Computed values

Ti3NiS6 in R-3, -1.5% uniaxial strain along [1-100] | r2SCAN | unit-cell parameter a: 5.822 Å | c-axis length: 16.99 Å | theoretical density: 3.908 g/cm³ | nearest-neighbor distance averaged over all atoms: 2.380 Å | smallest first-neighbour distance of nickel: 2.360 Å | maximum distance from Ni to its first-shell neighbors: 2.391 Å; vs experiment: unstrained Ti3NiS6 (R-3): a = 5.88, c = 16.98 Å (diffraction)
trigonal HfPd2O6 in P-31m | vdW-DF | mean atomic volume: 11.8 Å3/atom
tetragonal Sr2Cu2CoO2S2 in I4/mmm | r2SCAN (remark: doubtful: it includes the strain energy of another functional's geometry) | ΔHf: -1.54 eV atom⁻¹
trigonal Pt2ZnGe2 in P-3m1 | LDA | average DOS within approximately ±0.2 eV of the Fermi level: 0.439 states/eV per atom
hexagonal Ta2MoS4Se2 in P-6m2, under biaxial strain of -1.5% in the (0001) plane | rev-vdW-DF2 | 589 nm reflectivity: 36.10 % | refractive index at a wavelength of 589 nm: 3.909 | imaginary part of the refractive index at 589 nm: 0.610 | refractive index at a wavelength of 193 nm: 1.999 | imaginary part of the refractive index at 193 nm: 2.155
orthorhombic C6H11NO2 in Pna21, at p = 4 GPa | M06-SX | calculated energy gap: 6.86 eV
Sc4SbTe4 in C2/m, -2% uniaxial strain along [001] | r2SCAN | average DOS within approximately ±0.2 eV of the Fermi level: 0.321 states/eV per atom | strain energy: 2.266 meV atom⁻¹ | stress along the uniaxial loading direction (positive for tension): -1.321 GPa
tetragonal CoPt4Fe3 in I4/mmm | r2SCAN (remark: not the ground state) | net spin moment: 1.37 μB/atom